Simulation summary

HSE gives alpha-Cu3V2O8 a calculated largest energy gap near the Fermi level of 2.802 eV, a calculated HOMO-LUMO gap of 2.802 eV and a max. atomic spin moment m_s of 0.768 μB. In the lab, it shows a band gap of 2.18 eV (powder, diffuse reflectance).

HSE gives tetragonal AgCu2VSe4 (silver copper vanadium selenide) [P-42m] a calculated largest energy gap near the Fermi level of 1.621 eV and a calculated HOMO-LUMO gap of 1.621 eV.

PBE0 predicts that a Ge substitutional on Sn in tetragonal Cu2HgSnTe4 (copper mercury tin telluride) [I-42m] (on 1 of 4 sublattice sites) has a calculated largest energy gap near the Fermi level of 0.904 eV and a calculated HOMO-LUMO gap of 0.904 eV.

HSE06+D3(BJ) gives delta-GaSe [P63mc] a calculated largest energy gap near the Fermi level of 1.696 eV and a calculated HOMO-LUMO gap of 1.696 eV. Measurements on GaSe (P63mc) find a band gap of 3.5 eV (film, 1 layer, 77 K, scanning tunnelling spectroscopy).